DFT results

When TiNb3Te6 (space group P6_322, No. 182) (double counting: fixed, kelvin: 600) is calculated with PBEsol+DMFT at 600 K with a fixed double counting, paramagnetic, the paramagnet's gap by DMFT is 0.0 eV, the mass enhancement by DMFT is 2.40, the electronic heat capacity coefficient γ by DMFT, per formula unit is 88.2 mJ/(mol K²), the paramagnet's largest lasting local moment along one axis by DMFT is 1.20 μB and the largest instantaneous local moment along one axis by DMFT is 1.83 μB.
When MnN (space group F-43m) (double counting: fixed, bands: pbesol, kelvin: 600) is calculated with PBEsol+DMFT at 600 K with no U on the anions and a fixed double counting, paramagnetic, the paramagnet's gap by DMFT is 0.0 eV, the mass enhancement by DMFT is 4.43, the electronic heat capacity coefficient γ by DMFT, per formula unit is 34.1 mJ/(mol K²), the paramagnet's largest lasting local moment along one axis by DMFT is 1.93 μB and the largest instantaneous local moment along one axis by DMFT is 2.67 μB.
We ran PBEsol+DMFT at 600 K, paramagnetic on TiVN2 (space group I4_1/amd, No. 141) (double counting: following, bands: pbesol, kelvin: 600) and found that its paramagnet's gap by DMFT is 0.0 eV, its paramagnet's largest lasting local moment along one axis by DMFT is 1.90 μB and its largest instantaneous local moment along one axis by DMFT is 2.37 μB.
We ran r2SCAN+DMFT at 600 K with a fixed double counting, paramagnetic on 1T-NbS2 (space group P-3m1) (double counting: fixed, bands: r2scan, kelvin: 600) and found that its paramagnet's gap by DMFT is 0.0 eV, its mass enhancement by DMFT is 1.10, its paramagnet's largest lasting local moment along one axis by DMFT is 0.15 μB and its largest instantaneous local moment along one axis by DMFT is 1.66 μB. In experiments on NbS2 (phase not stated), the band gap is 0 eV (a metal, no gap).
When Ni3In (space group P63/mmc) (double counting: fixed, bands: r2scan, kelvin: 600) is calculated with r2SCAN+DMFT at 600 K with a fixed double counting, paramagnetic, the paramagnet's gap by DMFT is 0.0 eV. As measured, Ni3In (P63/mmc) has a band gap of 0 eV (a metal, no gap).
We ran r2SCAN+DMFT at 600 K with a fixed double counting, paramagnetic on MgVMo3N6 (space group P-6c2, No. 188) (double counting: fixed, bands: r2scan, kelvin: 600) and found that its paramagnet's gap by DMFT is 0.0 eV, its paramagnet's largest lasting local moment along one axis by DMFT is 0.91 μB and its largest instantaneous local moment along one axis by DMFT is 1.77 μB.
When V2FeC2 (space group I4/mmm, No. 139) (double counting: fixed, bands: pbesol, kelvin: 600) is calculated with PBEsol+DMFT at 600 K with a fixed double counting, paramagnetic, the paramagnet's gap by DMFT is 0.0 eV, the mass enhancement by DMFT is 2.51, the electronic heat capacity coefficient γ by DMFT, per formula unit is 22.4 mJ/(mol K²), the paramagnet's largest lasting local moment along one axis by DMFT is 1.43 μB and the largest instantaneous local moment along one axis by DMFT is 2.17 μB.
We ran PBEsol+DMFT at 600 K with a fixed double counting, paramagnetic on Fe5Si3 (space group P63/mcm) and found that its paramagnet's gap by DMFT is 0.0 eV, its mass enhancement by DMFT is 2.66, its electronic heat capacity coefficient γ by DMFT, per formula unit is 110.5 mJ/(mol K²), its largest instantaneous local moment along one axis by DMFT is 2.02 μB and its paramagnet's largest lasting local moment along one axis by DMFT is 1.13 μB. Measurements on it find a band gap of 0 eV (metallic, no gap).
When Ni2Pd3 (space group P-3m1, No. 164) (u: 3.0, j: 0.4, double counting: fixed, bands: r2scan, kelvin: 600) is calculated with r2SCAN+DMFT at 600 K with U = 3 eV, J = 0.4 eV and a fixed double counting, paramagnetic, the paramagnet's gap by DMFT is 0.0 eV, the mass enhancement by DMFT is 1.40, the electronic heat capacity coefficient γ by DMFT, per formula unit is 46.1 mJ/(mol K²), the paramagnet's largest lasting local moment along one axis by DMFT is 0.40 μB and the largest instantaneous local moment along one axis by DMFT is 1.04 μB.
We ran r2SCAN+DMFT at 600 K with a fixed double counting, paramagnetic on FeNi2Ge3 (space group Pnma) (double counting: fixed, bands: r2scan, kelvin: 600) and found that its paramagnet's gap by DMFT is 0.0 eV, its paramagnet's largest lasting local moment along one axis by DMFT is 0.78 μB and its largest instantaneous local moment along one axis by DMFT is 1.86 μB.
When PdTe4 (space group Pmna, No. 53) is calculated with PBEsol+DMFT at 600 K with a fixed double counting, paramagnetic, the paramagnet's gap by DMFT is 0.0 eV, the mass enhancement by DMFT is 1.01, the electronic heat capacity coefficient γ by DMFT, per formula unit is 5.3 mJ/(mol K²), the largest instantaneous local moment along one axis by DMFT is 0.82 μB and the paramagnet's largest lasting local moment along one axis by DMFT is 0.03 μB.
We ran PBEsol+DMFT at 300 K with a fixed double counting, paramagnetic on Co4PdS5 (space group I-4, No. 82) (double counting: fixed, bands: pbesol, kelvin: 300) and found that its paramagnet's gap by DMFT is 0.0 eV, its mass enhancement by DMFT is 2.18, its electronic heat capacity coefficient γ by DMFT, per formula unit is 71.1 mJ/(mol K²), its paramagnet's largest lasting local moment along one axis by DMFT is 0.60 μB and its largest instantaneous local moment along one axis by DMFT is 1.73 μB.
When CrFeAs (space group P-62m, No. 189) (double counting: fixed, kelvin: 600) is calculated with PBEsol+DMFT at 600 K with a fixed double counting, paramagnetic, the paramagnet's gap by DMFT is 0.0 eV, the lasting local moment by DMFT is 3.70 μB and the instantaneous local moment by DMFT is 3.9 μB. As measured, CrFeAs (P-62m) has a band gap of 0 eV (metallic, no gap).
When HfTi3 (space group R-3m, No. 166) (j: 0.2, double counting: fixed, bands: pbesol, kelvin: 600) is calculated with PBEsol+DMFT at 600 K with J = 0.2 eV and a fixed double counting, paramagnetic, the paramagnet's gap by DMFT is 0.0 eV, the mass enhancement by DMFT is 1.19, the electronic heat capacity coefficient γ by DMFT, per formula unit is 22.3 mJ/(mol K²), the paramagnet's largest lasting local moment along one axis by DMFT is 0.31 μB and the largest instantaneous local moment along one axis by DMFT is 1.57 μB.
When ZnMn3O4 (space group P-43m, No. 215) (double counting: following, kelvin: 600) is calculated with r2SCAN+DMFT at 600 K, paramagnetic, the paramagnet's gap by DMFT is 2.2 eV, the paramagnet's largest lasting local moment along one axis by DMFT is 4.80 μB and the largest instantaneous local moment along one axis by DMFT is 4.82 μB.
When TiMo6Mn (space group R-3m, No. 166) (double counting: fixed, kelvin: 600) is calculated with PBEsol+DMFT at 600 K with a fixed double counting, paramagnetic, the paramagnet's gap by DMFT is 0.0 eV, the mass enhancement by DMFT is 1.30, the electronic heat capacity coefficient γ by DMFT, per formula unit is 18.3 mJ/(mol K²), the paramagnet's largest lasting local moment along one axis by DMFT is 0.80 μB and the largest instantaneous local moment along one axis by DMFT is 2.26 μB.